First-principles data

HSE gives Ba4Ti2O7(O2) in Pmma a theoretical band gap Eg of 3.53 eV.
HSE gives AgMg4V3O12 in I-42d a theoretical band gap Eg of 3.75 eV.
r²SCAN+rVV10 gives ScZrP2 in P4/nmm a theoretical band gap Eg of 0.00 eV.
r²SCANh gives Ag3SBr in Cmcm a theoretical band gap Eg of 1.46 eV. In the lab, Ag3SBr (cubic anti-perovskite, Pm-3m) shows a band gap of 0.97 eV (film, photothermal deflection spectroscopy).
HSE predicts that YTi2O5F in Pnma has a theoretical band gap Eg of 4.68 eV.
HSE predicts that ordered Sn0.1Si0.9 in P2/c has a theoretical band gap Eg of 1.04 eV.
HSE gives BaPbS2 in I41/amd a theoretical band gap Eg of 2.38 eV.
HSE predicts that AlTaCl8 in C2/m has a theoretical band gap Eg of 3.89 eV.
r²SCAN gives Ta2O5 in I-4m2 a theoretical band gap Eg of 0.11 eV. Measurements on Ta2O5 (phase not stated) find a band gap of 4.2 eV (300 K).
r²SCAN+U+rVV10 gives Co2TaAsO6 in P-3 a theoretical band gap Eg of 2.73 eV.
G0W0 with spin-orbit coupling predicts that ordered In0.25Ga0.75BO3 in R-3 has a theoretical band gap Eg of 6.82 eV.
r²SCAN predicts that PrNi4B in P6/mmm (remark: 4f levels left out) has a theoretical band gap Eg of 0.00 eV.
HSE gives ordered AgAlTe1.5Se0.5 in C2 a theoretical band gap Eg of 2.07 eV.
HSE predicts that CaPbW2O8 in I-4 has a theoretical band gap Eg of 4.58 eV.
HSE gives CaSi4O9 in C2 a theoretical band gap Eg of 6.80 eV.
an optimally tuned hybrid with spin-orbit coupling gives Li12Cu10Te11 in P1 a theoretical band gap Eg of 2.27 eV.
GGA-PBEsol gives VS in Pmmn a theoretical band gap Eg of 0.00 eV.
HSE gives pure-silica chabazite (SiO2) in R-3m a theoretical band gap Eg of 7.54 eV. In experiments on SiO2 (α-quartz, P3121), the band gap is 8.9 eV.
HSE predicts that Cs2CuSc3Se6 in P321 has a theoretical band gap Eg of 1.84 eV.
r²SCAN predicts that Pa5Co22Sn3 in P3m1 has a theoretical band gap Eg of 0.00 eV.
HSE predicts that Pr7Hf3H3Se15 in P63/m (remark: 4f levels left out) has a theoretical band gap Eg of 0.73 eV.
G0W0 with spin-orbit coupling gives BiSc(BO3)2 in R-3 a theoretical band gap Eg of 5.24 eV.
r²SCANh predicts that CuMg24Cd7O31F in Cm has a theoretical band gap Eg of 2.04 eV.
HSE gives LaOSe in I4/mmm a theoretical band gap Eg of 2.12 eV.
HSE gives Zn5In4As4Te5 in Imm2 a theoretical band gap Eg of 1.19 eV.
HSE gives Al3PS3 in Pmn21 a theoretical band gap Eg of 2.63 eV.
r²SCAN gives Nd16O25 in R3 (remark: 4f levels left out) a theoretical band gap Eg of 0.00 eV.
HSE predicts that Li4Ba6Sr6Ag2Sc6Hf3O24Te6 in Immm has a theoretical band gap Eg of 3.06 eV.
r²SCAN predicts that Th2RhP in Cmcm has a theoretical band gap Eg of 0.00 eV.
HSE gives GeS in R3m a theoretical band gap Eg of 0.62 eV. Experimentally, GeS (orthorhombic, Pnma) has a band gap of 1.8 eV.
r²SCAN predicts that Cd2Cr3IrS8 in P4332 has a theoretical band gap Eg of 1.31 eV.
r²SCAN gives Ni6OsZn in Fm-3m a theoretical band gap Eg of 0.00 eV.